Computed values

compound, symmetry, system, theory, Néel temperature by the fit to orders [K], expt.
Mn2MoO5, #141, transition: Néel, "r2SCAN+U fit to orders, Monte Carlo", 29, -
CsFeO2, I-42d, -, "r2SCAN+U fit to orders, Monte Carlo", 847, -
cubic perovskite TlMnCl3, Pm-3m, transition: Néel, "r2SCAN+U+rVV10 fit to orders, Monte Carlo", 120, TlMnCl3 (phase not stated): Néel temperature = 118 K (neutron scattering)
CdCl2-type MnCl2, -, -, "r2SCAN+U+rVV10 fit to orders, Monte Carlo", 8, "Néel temperature = 1.96 K (CdCl2 type, zero field; second antiferromagnetic transition at 1.81 K, heat capacity)"
Ba2NiO3, Cmcm, transition: Néel, "r2SCAN+U fit to orders, Monte Carlo", 182, -
t-LiFeO2, #33, transition: Néel, "r2SCAN+U fit to orders, Monte Carlo", 643, "LiFeO2 (tetragonal, I41/amd): Néel temperature = 315 K (approximate)"
Fe2OF4, #10, -, "r2SCAN+U fit to orders, Monte Carlo", 450, -
CsCoO2, Cmce, transition: Néel, "r2SCAN+rVV10 fit to orders, Monte Carlo", 465, Néel temperature = 423.7 K (by muon-spin relaxation)